With PBEsol+U, we obtain for Bi2RuFeO6 [R-3m] a calculated band gap E_g of 0.00 eV.

Calculations on Sb3AsN12 [R3m] with DFT-HSE06 yield a calculated smallest direct gap of 1.402 eV.

Calculations on Pt4CoAl5 [P4/mmm] (+3% shear strain between [001] and [100]) with DFT-PBEsol yield a nearest-neighbor distance averaged over all atoms of 2.574 angstrom, a minimum first-shell coordination distance d_min of Pt of 2.606 angstrom and a maximum first-shell Pt–neighbour separation r_max of 3.080 angstrom.

Calculations on Ni3Au [P63/mmc] with DFT-PBEsol yield an isotropic aggregate V_S of 2.134 km/s and an elastic Debye temperature θ_D of 312.2 K.

Calculations on Au2Nb3Ti3 [R32] with DFT-r2SCAN yield a formation energy from the elements of -0.31 eV atom⁻¹.

Measurements on Li3PO4 (Pmn21) find a formation enthalpy of -2096 kJ/mol (powder, 298.15 K, evaluated thermochemical data). Calculations on lithium phosphate [P-43m] with PBEsol+D3(BJ) yield a formation energy from the elements of -2.42 eV atom⁻¹.

Calculations on VPb3N3 [Cmcm] with DFT-PBEsol yield a formation energy from the elements of 0.18 eV atom⁻¹.

With DFT-HSE06, we obtain for Cs3InF4 [R3m] a calculated band gap E_g of 4.08 eV.

With optB88-vdW, we obtain for Ga2CdSc2 [P4/mbm] (remark: doubtful: it includes the strain energy of another functional's geometry) a formation energy from the elements of -0.51 eV atom⁻¹.

Calculations on C8H10 [P21/c] (at 1 GPa) with HSE06+D3 yield a calculated band gap E_g of 5.23 eV.

With PBEsol+DMFT, we obtain for Ni5CoFe6 [P2/m] a maximum PM-phase persistent d-shell moment of 2.062 μ_B and a maximum short-time (τ = 0) d-shell moment of 2.492 μ_B.

Calculations on PbS2O8 [C2/m] with TASK yield a CBM effective mass of 1.33 mₑ.